DFT-r2SCAN gives AgAlCl6FrK (F-43m) an optical absorption threshold at 10 per micron of 5.455 eV, a R at 589 nm of 8.885 %, a refractive index at a wavelength of 589 nm of 1.849, an Im(ñ) at 589 nm of 0.000, a refractive index at a wavelength of 193 nm of 2.148 and an Im(ñ) at 193 nm of 0.479.

DFT (LDA) predicts that Hg4N12OP6 (I-43m) has a formation energy from the elements of -0.68 eV per atom.

DFT-HSE06 predicts that c-BN (+3.6% shear strain between [110] and [001]) has a mean nearest-neighbor separation of 1.535 Å, a smallest first-neighbour distance of nitrogen of 1.535 Å and a largest N–ligand distance in the first coordination shell of 1.583 Å.

PET-OMat-S (machine-learned potential) gives Rb2Si2Se5 (C2/c) a mean atomic volume of 35.8 Å³/atom.

DFT-HSE06 predicts that AlGa4InSb6 (Pmm2) has an optical absorption threshold at 10 per micron of 1.951 eV, a R at 589 nm of 38.16 %, a refractive index at a wavelength of 589 nm of 4.132, an Im(ñ) at 589 nm of 0.624, a refractive index at a wavelength of 193 nm of 1.101 and an Im(ñ) at 193 nm of 2.399.

DFT-HSE06 predicts that CuGe2Ni5 (R-3m) (remark: doubtful: it includes the strain energy of another functional's geometry) has a formation energy from the elements of -0.21 eV per atom.

vdW-DF-cx predicts that BaCuSn2 (Cmcm) has a N(E) within ~0.2 eV of EF of 0.430 states/eV per atom.

rev-vdW-DF2 gives Bi2Ir (C2/m) a N(E) within ~0.2 eV of EF of 0.545 states/eV per atom.

DFT-HSE06 gives Mn6FeInO2 (Fm-3m) a calculated energy band gap of 0.00 eV.

DFT-r2SCAN gives Zr5Te4 (I4/m) (-1.5% biaxial strain in the (001) plane) an a of 10.70 Å, a c-axis lattice parameter of 3.926 Å, a calculated density of 7.146 g/cm^3, a mean nearest-neighbor separation of 2.937 Å, a smallest first-neighbour distance of zirconium of 2.921 Å and a largest Zr–ligand distance in the first coordination shell of 3.158 Å. Measurements on unstrained Zr5Te4 (I4/m) find a = 10.766, c = 3.842 Å (293 K, diffraction).

SG4 predicts that C2H8CdI2N4Se2 (P21/c) (on the lattice of C2H8CdI2N4S2) has a harmonic average of the effective mass of holes over crystal directions of 2.251 m_0.

bond-order (force field) gives TeZn (P6_422) (-3% biaxial strain in the (10-10) plane, other dimensions held) an elastic strain energy of 24.95 meV/atom and an avg. in-plane stress (+ = tension) of -5.793 GPa.

LAK predicts that Ni4Cu3Zn (I4/mmm) (remark: doubtful: it includes the strain energy of another functional's geometry) has a formation energy from the elements of 0.07 eV per atom.

DFT-r2SCAN predicts that PbPtSr (P-6m2) has a calculated density of 9.943 g/cm^3, a mean nearest-neighbor separation of 2.982 Å, an a of 4.761 Å, a c-axis lattice parameter of 4.168 Å and a minimum pair distance r_min around Pb sites of 2.749 Å.

MACE-MPA-0+D3(BJ) (machine-learned potential) predicts that ordered In0.75Ga0.25Se0.75S0.25 (Cm) (remark: without LO-TO splitting) has a top zone-centre optical mode of 278 cm^-1.

HSEsol predicts that C4SiTa2Ti (P3m1) (P3m1 order with 10% unlike pairs) has a calculated energy band gap of 0.00 eV.

DFT-PBEsol predicts that BCo2 (I4/mcm) (at 7.5 GPa) has a magnetic moment per atom of 0.56 μB per atom. Measurements on BCo2 (Al2Cu type, I4/mcm) at ambient pressure find a saturation moment per atom of 0.507 μB (bulk magnetic measurements).

r2SCAN+rVV10 predicts that HfWSe4 (P2/m) (+2.25% biaxial strain in the (001) plane) has an a of 6.265 Å, a lattice constant b of 3.608 Å, a c-axis lattice parameter of 6.148 Å, a calculated density of 8.103 g/cm^3, a mean nearest-neighbor separation of 2.592 Å and a smallest first-neighbour distance of hafnium of 2.653 Å.

DFT-PBEsol predicts that CaCoGe2Ru (I-4m2) has a N(E) within ~0.2 eV of EF of 0.593 states/eV per atom.

evGW@r2SCAN gives C6H3Cl3 (C2/c) a calculated smallest direct gap of 7.026 eV.

PET-MAD-S 1.6 (machine-learned potential) predicts that Ca2O4Sn (I4/mmm) (at 16 GPa) has a bulk elastic modulus of 201 GPa. In experiments on Ca2O4Sn (orthorhombic Pb2PtO4-type, Pbam), the bulk modulus is 125 GPa (300 K, high-pressure synchrotron powder XRD).

MGGAC gives AsBiS3 (R3m) (remark: doubtful) a harmonic average of the effective mass of holes over crystal directions of 0.707 m_0.

DFT (LDA) predicts that In2MnS2Se2 (C2) (spins parallel) has a magnetic moment per atom of 0.71 μB per atom.

MACE-MPA-0 (machine-learned potential) gives Al3BiTe2 (I4/mmm) a second-order elastic constant C44 of 20.84 GPa, an isotropic Poisson ratio (VRH) of 0.250, a vL (polycrystal) of 3.661 km/s, a speed of sound (shear waves, polycrystal) of 2.113 km/s and a Debye temperature ΘD from the average sound velocity of 237.2 K.

DFT-r2SCAN predicts that Al4CuMnSc2 (Amm2) (remark: doubtful: it includes the strain energy of another functional's geometry) has a formation energy from the elements of -0.42 eV per atom.

r2SCAN+rVV10 gives Al2CaTe4 (P-42m) (remark: doubtful: it includes the strain energy of another functional's geometry) a formation energy from the elements of -0.79 eV per atom.

DFT-PBEsol predicts that Na2MnSnO4 (P2/m) (spins alternating (100) planes) has a mean atomic volume of 11.9 Å³/atom.

CHGNet 0.3.0 (machine-learned potential) predicts that F6MgZn2 (P-31m) has a second-order elastic constant C44 of 45.26 GPa, an isotropic Poisson ratio (VRH) of 0.334, a vL (polycrystal) of 5.717 km/s, a speed of sound (shear waves, polycrystal) of 2.854 km/s and a Debye temperature ΘD from the average sound velocity of 419.2 K.

DFT-PBEsol predicts that NbPd2 (Immm) (-1.2% biaxial strain in the (001) plane) has a N(E) within ~0.2 eV of EF of 0.601 states/eV per atom, a mean Fermi velocity ⟨vF⟩ of 5.690 10⁵ m/s, an elastic strain energy of 5.622 meV/atom and an avg. in-plane stress (+ = tension) of -4.981 GPa.

DFT-PBEsol predicts that Al2O6Sr3 (R-3c) (remark: doubtful) has a harmonic average of the effective mass of holes over crystal directions of 2.361 m_0.

N12 gives CoLaNPb (P4/nmm) a magnetic moment per atom of 0.10 μB per atom.

DFT-HSE06 gives Ag3Cu3La2Sr (P-62m) (remark: doubtful: it includes the strain energy of another functional's geometry) a formation energy from the elements of -0.19 eV per atom.